## Lu₄BiO₄Br (Imma)
DFT-r2SCAN results
magnetization M: 0.00 μB per atom

## diboron trioxide (Fdd2), gap: HSE06, wavelength: 589, thickness: 500
r2SCAN with independent particles and HSE06's gap results
ion-clamped dielectric constant within the independent-particle approximation (IPA): 2.40

## Ba2Pd4GaSn (P2/m)
r2SCAN+rVV10 results
magnetization M: 0.00 μB per atom

## TaTl3Po4 (I-43m)
DFT-HSE06 results
calculated band gap: 1.55 eV

## NiRhAs (P4/nmm)
DFT-PBE results
volume: 13.4 A^3/atom
experiment: volume = 12.93 Å³/atom (diffraction)

## Rb2SiBrF5 (I4mm)
DD-r2SCANH with spin-orbit coupling results
energy by which the lowest direct gap exceeds the band gap with the DD-r2SCANH functional: 0.00 eV

## RbAuBr₃Cl (P2₁)
DFT-HSE06 results
calculated min. direct gap: 2.54 eV

## Cs₂NaP₇ (Cc)
r2SCAN+rVV10 results
volume: 31.4 A^3/atom

## Mn₂(CN₂)N (R-3m)
DFT-r2SCAN results
highest magnetic moment on any atom: 3.66 Bohr magnetons
μ_0M_s: 0.00 T
magnitude of the spin polarization at the Fermi level: 0.0 %
energy of the lowest non-ferromagnetic order relative to the ferromagnetic state: -153 meV per magnetic atom

## Rh₄Pd₂Hg₇Pb₅ (Cm)
r2SCAN+rVV10 results
magnetization M: 0.00 μB per atom

## Cs₃PO₃S (P2₁/m)
G₀W₀@r2SCAN results
offset of the lowest direct bandgap above the fundamental bandgap in one-shot GW before excitonic corrections: 0.00 eV

## K₂MnBr₆ (P4/mnc)
r2SCAN+rVV10 results
density: 3.90 g/cm^3
formation energy with respect to competing phases: -31 meV per atom
cohesive energy per atom: 2.93 eV atom⁻¹

## CsHgP (P6₃/mmc)
r2SCAN+rVV10 results
G: 20 GPa
tensile modulus: 51 GPa

## Na₂Mn₃(AsO₄)₃ (C2/c), element: Na
r2SCAN+U results
average Na binding energy: 3.68 eV atom⁻¹
V_avg for 100% Na extraction: 3.68 V
volume expansion on Na insertion, relative to the empty host: 7.8 %
decomposition energy after full sodium extraction (negative if stable): 29 meV per atom
maximum lattice strain upon complete sodium deintercalation: 7.2 %

## LiIr₂Al (Fm-3m)
DFT-PBE results
magnetization M: 0.00 μB per atom

## Li₂CoSi₂N₅ (Cmc2₁)
DFT-r2SCAN results
density: 3.33 g/cm^3
cohesive energy per atom: 4.80 eV atom⁻¹

## Sr₂FeTiO₆ (P4/mmm), transition: Curie
PBE+U linear response results
Weiss constant θ from linear-response Jij: 597 K
magnon band width W_mag (linear-response method): 201 meV
spin wave stiffness coefficient calculated by the linear-response method: 124 meV Å²

## KBaTa₂O₆ (Fm-3m)
DFT-PBE results
density: 7.80 g/cm^3
formation energy with respect to competing phases: -15 meV per atom
cohesive energy per atom: 6.57 eV atom⁻¹
total density of states (TDOS) at EF: 0.18 per eV per atom

## potassium aluminum hexahydride (P2₁/c)
DFT-PBE results
formation energy per atom: -0.21 eV atom⁻¹

## dicalcium cuprate (Immm)
DFT-PBE results
highest magnetic moment on any atom: 0.26 Bohr magnetons
μ_0M_s: 0.00 T
energy of the lowest non-ferromagnetic order relative to the ferromagnetic state: -10 meV per magnetic atom
experiment: ordered moment = 0.09 μB (quasi one-dimensional corner-sharing Cu-O chain structure, single crystal, for Cu, zero-field muon spin relaxation)

## Ti₂TcBe (Fm-3m)
DFT-r2SCAN results
magnetization M: 0.00 μB per atom

## Co3NiBeB3 (Pm)
DFT-PBEsol results
formation energy per atom: -0.41 eV atom⁻¹

## cubic perovskite potassium metaniobate
DFT-r2SCAN results
calculated min. direct gap: 2.62 eV

## YGaF6 (Fm-3m)
DFT-r2SCAN results
formation energy per atom: -3.65 eV atom⁻¹